First-principles data

Task: estimate the r2SCAN+rVV10 result for Na₃GeTe₃ (No. 14).
Answer: average frequency weighted by the Na partial VDOS 119 cm⁻¹, average frequency weighted by the Ge partial VDOS 187 cm⁻¹ and average frequency weighted by the Te partial VDOS 82 cm⁻¹

Task: estimate the r2SCAN+U result for MnB₄O₇ (No. 63).
Answer: average frequency weighted by the Mn partial VDOS 205 cm⁻¹, average frequency weighted by the B partial VDOS 835 cm⁻¹ and average frequency weighted by the O partial VDOS 607 cm⁻¹

Q: What does DFT-r2SCAN give for Ag₂ScInO₄ (No. 164)?
A: The average frequency weighted by the Ag partial VDOS is 107 cm⁻¹, the average frequency weighted by the Sc partial VDOS is 265 cm⁻¹, the average frequency weighted by the In partial VDOS is 179 cm⁻¹ and the average frequency weighted by the O partial VDOS is 435 cm⁻¹.

Q: What does r2SCAN+rVV10 give for CsMgI₃ (No. 194)?
A: The average frequency weighted by the Cs partial VDOS is 39 cm⁻¹, the average frequency weighted by the Mg partial VDOS is 196 cm⁻¹ and the average frequency weighted by the I partial VDOS is 69 cm⁻¹.

Q: What does r2SCAN+rVV10 give for Na2S·5H2O (Cmcm)?
A: The average frequency weighted by the Na partial VDOS is 193 cm⁻¹, the average frequency weighted by the O partial VDOS is 359 cm⁻¹, the average frequency weighted by the H partial VDOS is 1640 cm⁻¹ and the average frequency weighted by the S partial VDOS is 175 cm⁻¹.

Q: What does DFT-r2SCAN give for LaAuO₂ (No. 194)?
A: The average frequency weighted by the La partial VDOS is 124 cm⁻¹, the average frequency weighted by the Au partial VDOS is 85 cm⁻¹ and the average frequency weighted by the O partial VDOS is 394 cm⁻¹.

Task: estimate the DFT-r2SCAN result for Y₂O₂(SO₄) (No. 15).
Answer: average frequency weighted by the Y partial VDOS 183 cm⁻¹, average frequency weighted by the S partial VDOS 698 cm⁻¹ and average frequency weighted by the O partial VDOS 489 cm⁻¹

Q: What does r2SCAN+rVV10 give for HgZnTe₂ (No. 31)?
A: The average frequency weighted by the Hg partial VDOS is 61 cm⁻¹, the average frequency weighted by the Zn partial VDOS is 133 cm⁻¹ and the average frequency weighted by the Te partial VDOS is 112 cm⁻¹.

Task: estimate the r2SCAN+rVV10 result for AlPS₄ (No. 23).
Answer: average frequency weighted by the Al partial VDOS 325 cm⁻¹, average frequency weighted by the P partial VDOS 410 cm⁻¹ and average frequency weighted by the S partial VDOS 252 cm⁻¹

Experimentally, NaCu3Ru4O12 (Im-3) has a Debye temperature of 529 K (polycrystal, calorimetric, T³ term of the heat capacity).
Q: What does DFT-r2SCAN give for A-site-ordered perovskite NaCu₃Ru₄O₁₂?
A: The DOS-weighted average phonon frequency ω_av is 360 cm⁻¹, the Debye temperature from the first moment of the phonon density of states is 691 K, the largest gap in the vibrational density of states (VDOS) is 63 cm⁻¹, the vibrational energy at 0 K is 67.0 meV/atom and the specific heat c_v at 298 K is 0.471 J/g·K.

Q: What does r2SCAN+rVV10 give for B2 USb?
A: The average frequency weighted by the U partial VDOS is 80 cm⁻¹ and the average frequency weighted by the Sb partial VDOS is 114 cm⁻¹.

Q: What does r2SCAN+U give for AgCr(PO4)2 (P-1)?
A: The DOS-weighted average phonon frequency ω_av is 474 cm⁻¹, the Debye temperature from the first moment of the phonon density of states is 908 K, the largest gap in the vibrational density of states (VDOS) is 251 cm⁻¹, the vibrational energy at 0 K is 88.1 meV/atom and the specific heat c_v at 298 K is 0.567 J/g·K.

Q: What does DFT-r2SCAN give for SrCaF₄ (No. 141)?
A: The average frequency weighted by the Sr partial VDOS is 156 cm⁻¹, the average frequency weighted by the Ca partial VDOS is 215 cm⁻¹ and the average frequency weighted by the F partial VDOS is 260 cm⁻¹.

Task: estimate the r2SCAN+rVV10 result for Ba2CaAl2P4 (C2/m).
Answer: average frequency weighted by the Ba partial VDOS 82 cm⁻¹, average frequency weighted by the Ca partial VDOS 187 cm⁻¹, average frequency weighted by the Al partial VDOS 284 cm⁻¹ and average frequency weighted by the P partial VDOS 244 cm⁻¹

Q: What does DFT-r2SCAN give for BaSi₆ON₈ (No. 44)?
A: The average frequency weighted by the Ba partial VDOS is 74 cm⁻¹, the average frequency weighted by the Si partial VDOS is 547 cm⁻¹, the average frequency weighted by the O partial VDOS is 539 cm⁻¹ and the average frequency weighted by the N partial VDOS is 653 cm⁻¹.

Task: estimate the r2SCAN+U+rVV10 result for alpha-CoI₂.
Answer: average frequency weighted by the Co partial VDOS 132 cm⁻¹ and average frequency weighted by the I partial VDOS 87 cm⁻¹

Task: estimate the DFT-r2SCAN result for Li₃Gd(BO₃)₂ (No. 14).
Answer: average frequency weighted by the Li partial VDOS 429 cm⁻¹, average frequency weighted by the Gd partial VDOS 138 cm⁻¹, average frequency weighted by the B partial VDOS 900 cm⁻¹ and average frequency weighted by the O partial VDOS 484 cm⁻¹

Q: What does DFT-r2SCAN give for MAX-phase Ti₂GaN?
A: The average frequency weighted by the Ti partial VDOS is 283 cm⁻¹, the average frequency weighted by the Ga partial VDOS is 146 cm⁻¹ and the average frequency weighted by the N partial VDOS is 553 cm⁻¹.

Task: estimate the DFT-r2SCAN result for BaAl4O7 (C2/c).
Answer: average frequency weighted by the Ba partial VDOS 100 cm⁻¹, average frequency weighted by the Al partial VDOS 484 cm⁻¹ and average frequency weighted by the O partial VDOS 483 cm⁻¹

Q: What does DFT-r2SCAN give for MgRuO₄ (No. 30)?
A: The DOS-weighted average phonon frequency ω_av is 382 cm⁻¹, the Debye temperature from the first moment of the phonon density of states is 733 K, the largest gap in the vibrational density of states (VDOS) is 32 cm⁻¹, the vibrational energy at 0 K is 71.1 meV/atom and the specific heat c_v at 298 K is 0.589 J/g·K.

Task: estimate the DFT-r2SCAN result for SrGa₄S₇ (No. 31).
Answer: average frequency weighted by the Sr partial VDOS 68 cm⁻¹, average frequency weighted by the Ga partial VDOS 185 cm⁻¹ and average frequency weighted by the S partial VDOS 254 cm⁻¹

Q: What does r2SCAN+rVV10 give for PSe (No. 14)?
A: The average frequency weighted by the P partial VDOS is 296 cm⁻¹ and the average frequency weighted by the Se partial VDOS is 136 cm⁻¹.

Q: What does DFT-r2SCAN give for Ag₂AsS₂ (No. 12)?
A: The average frequency weighted by the Ag partial VDOS is 73 cm⁻¹, the average frequency weighted by the As partial VDOS is 163 cm⁻¹ and the average frequency weighted by the S partial VDOS is 230 cm⁻¹.

Task: estimate the DFT-r2SCAN result for NaTiO(PO4) (P21/c).
Answer: average frequency weighted by the Na partial VDOS 180 cm⁻¹, average frequency weighted by the Ti partial VDOS 316 cm⁻¹, average frequency weighted by the P partial VDOS 636 cm⁻¹ and average frequency weighted by the O partial VDOS 498 cm⁻¹

Q: What does r2SCAN+rVV10 give for Cd₄TeSe₂S (No. 121)?
A: The average frequency weighted by the Cd partial VDOS is 98 cm⁻¹, the average frequency weighted by the Te partial VDOS is 111 cm⁻¹, the average frequency weighted by the Se partial VDOS is 147 cm⁻¹ and the average frequency weighted by the S partial VDOS is 245 cm⁻¹.

Q: What does r2SCAN+U give for Sr3Mn2FeO9 (P-3m1)?
A: The average frequency weighted by the Sr partial VDOS is 131 cm⁻¹, the average frequency weighted by the Mn partial VDOS is 308 cm⁻¹, the average frequency weighted by the Fe partial VDOS is 247 cm⁻¹ and the average frequency weighted by the O partial VDOS is 377 cm⁻¹.

Q: What does DFT-r2SCAN give for Pd2In2O7 (Fd-3m)?
A: The average frequency weighted by the Pd partial VDOS is 278 cm⁻¹, the average frequency weighted by the In partial VDOS is 151 cm⁻¹ and the average frequency weighted by the O partial VDOS is 482 cm⁻¹.

Task: estimate the DFT-r2SCAN result for Cu₂InO₄ (No. 88).
Answer: average frequency weighted by the Cu partial VDOS 257 cm⁻¹, average frequency weighted by the In partial VDOS 149 cm⁻¹ and average frequency weighted by the O partial VDOS 450 cm⁻¹

Q: What does r2SCAN+U give for Zn2WO4 (C2/c)?
A: The average frequency weighted by the Zn partial VDOS is 139 cm⁻¹, the average frequency weighted by the W partial VDOS is 198 cm⁻¹ and the average frequency weighted by the O partial VDOS is 456 cm⁻¹.

Q: What does r2SCAN+rVV10 give for Er6CoBr10 (P-1)?
A: The DOS-weighted average phonon frequency ω_av is 113 cm⁻¹, the Debye temperature from the first moment of the phonon density of states is 217 K, the largest gap in the vibrational density of states (VDOS) is 70 cm⁻¹, the vibrational energy at 0 K is 21.1 meV/atom and the specific heat c_v at 298 K is 0.221 J/g·K.

Q: What does DFT-r2SCAN give for Ba₂YBiO₆ (No. 12)?
A: The average frequency weighted by the Ba partial VDOS is 93 cm⁻¹, the average frequency weighted by the Y partial VDOS is 205 cm⁻¹, the average frequency weighted by the Bi partial VDOS is 169 cm⁻¹ and the average frequency weighted by the O partial VDOS is 349 cm⁻¹.

Q: What does r2SCAN+rVV10 give for GaBr₂ (No. 52)?
A: The average frequency weighted by the Ga partial VDOS is 122 cm⁻¹ and the average frequency weighted by the Br partial VDOS is 100 cm⁻¹.